rigid-ion Morse (force field) predicts that SnGeO4 (Cmmm) has a mean atomic volume of 11 Å^3/atom.
PET-OMAD-S (machine-learned potential) predicts that BaSr2Hg3 (P-3m1) has a mean atomic volume of 32 Å^3/atom.
DFT (PBEsol) gives ordered AlP0.5Sb0.5 (P-4m2) a mean atomic volume of 24 Å^3/atom.
DFT (PBE) gives TaNbC (P3m1) a mean atomic volume of 14 Å^3/atom.
Stillinger-Weber (force field) predicts that Cd2HgSeTe2 (I-4m2) has a mean atomic volume of 32 Å^3/atom.
DFT (PBEsol) predicts that CsCl-type osmium monosilicide has a mean atomic volume of 13 Å^3/atom. As measured, OsSi (P213) has a volume of 13.22 Å³/atom (diffraction).
rSCAN predicts that scheelite-type BaWO4 (I41/a) has a mean atomic volume of 17 Å^3/atom.
MS2 predicts that ordered Si0.5Sn0.5 (P-6m2) (+1.5% (0001) biaxial strain) has a mean atomic volume of 28 Å^3/atom.
BLYP gives rock-salt hafnium monoboride a mean atomic volume of 15 Å^3/atom.
DFT (PBE) predicts that α-Zr (P63/mmc) has a mean atomic volume of 24 Å^3/atom. Experiment gives it a volume of 23.28 Å³/atom (diffraction).
PBE+D3 predicts that rock-salt RbCl (Fm-3m) has a mean atomic volume of 38 Å^3/atom. In the lab, it shows a volume of 35.63 Å³/atom (diffraction).
MACE-MPA-0 (machine-learned potential) gives bcc molybdenum (5 GPa) a mean atomic volume of 15 Å^3/atom. In experiments on Mo (Im-3m) at ambient pressure, the volume is 15.59 Å³/atom (diffraction).
r2SCAN meta-GGA predicts that Au (Fm-3m) (+1.5% biaxial strain in the (110) plane) has a mean atomic volume of 18 Å^3/atom. In the lab, unstrained Au (Fm-3m) shows a volume of 16.88 Å³/atom (293 K, diffraction).
DFT (PBEsol) gives SrPd2As2 (I4/mmm) a mean atomic volume of 19 Å^3/atom.
r²SCAN+D3(BJ) gives rock-salt potassium bromide (Fm-3m) (6 GPa) a mean atomic volume of 28 Å^3/atom. In the lab, KBr (Fm-3m) at ambient pressure shows a volume of 35.94 Å³/atom (diffraction).
PET-OMat-S (machine-learned potential) gives rock-salt strontium selenide (Fm-3m) (6 GPa) a mean atomic volume of 28 Å^3/atom. Experimentally, SrSe (Fm-3m) at ambient pressure has a volume of 30.23 Å³/atom (diffraction).